DFT-HSE06 run on MgHgCdS3 (Imm2) finished: calculated band gap = 2.04 eV
DFT-PBEsol run on tetragonal GeSiO₄ (#109) finished: calculated band gap = 3.02 eV
TASK run on Cs4Na4PoTe3 (I4mm) finished: calculated band gap = 4.31 eV
HSE12s run on orthorhombic W₂Ni₂TiHf (#44) finished: calculated band gap = 0.00 eV
CAM-B3LYP run on ilmenite-type ZnTiO3 (R-3) finished: calculated band gap = 8.06 eV [measured: band gap 3.1 eV]
GW (G0W0 from r²SCAN) run on orthorhombic Al₂GaN₃ (#36), same cell size and shape as InAl₂N₃ finished: calculated band gap = 4.28 eV [measured: Al2GaN3 (alloy, P63mc): band gap 4.87 eV (film, optical transmittance and reflectance)]
DFT-HSE06 run on La2Lu2PSbBi2 (P2/m) finished: calculated band gap = 0.00 eV
r²SCAN50 run on orthorhombic AsOF (#33) finished: calculated band gap = 8.35 eV
DD-r²SCANH run on tetragonal Cd₂InTlF₄Cl₂ (#107) finished: calculated band gap = 3.68 eV
DFT-r2SCAN run on tetragonal Al₅PdTi (#123) finished: calculated band gap = 0.00 eV
HLE17 run on rhombohedral AlGa₂In₂Sb₅ (#160) finished: calculated band gap = 0.00 eV
DFT-HSE06 run on Ta4Nb3 (P6/mmm), -2.4% biaxial strain in the (0001) plane finished: calculated band gap = 0.00 eV
DFT-PBEsol run on Hf2NbAu (P4/mmm) finished: calculated band gap = 0.00 eV
DFT-HSE06 run on tetragonal Cu₂BaS₂ (#141), biaxially strained by -2% in the (001) plane finished: calculated band gap = 2.69 eV [measured: unstrained Cu2BaS2 (α, Pnma): band gap 2.3 eV]
DFT-PBEsol run on HfMo2Si2C5 (P3m1) finished: calculated band gap = 0.00 eV
DFT (LDA) run on cubic RbCsSe (#216) finished: calculated band gap = 1.67 eV
MS-B86bl run on tetragonal PtNaPS₄ (#140), at a pressure of 1.5 GPa finished: calculated band gap = 1.63 eV
DFT-PBEsol run on Pb5Si7 (P3m1) finished: calculated band gap = 0.00 eV
GW (G0W0 from r²SCAN) run on orthorhombic BiAgSF₂ (#63) finished: calculated band gap = 3.70 eV
rVV10 run on ZrTiSe2Te2 (P3m1), -1% uniaxial strain along [11-20] finished: calculated band gap = 0.00 eV
DFT-PBEsol run on tetragonal TaScBa₂O₆ (#123) finished: calculated band gap = 2.83 eV [measured: TaScBa2O6 (Fm-3m): band gap 4.66 eV (powder, diffuse reflectance)]
CAM-B3LYP run on hexagonal SrLiAs (#187), same cell size and shape as LiSrP finished: calculated band gap = 3.87 eV
CAM-B3LYP run on orthorhombic AlIn₃As₂Sb₂ (#35), ε_[010] = +0.5%, uniaxial finished: calculated band gap = 2.75 eV
LC-ωPBE run on monoclinic CdMgSeTe (#9) finished: calculated band gap = 6.84 eV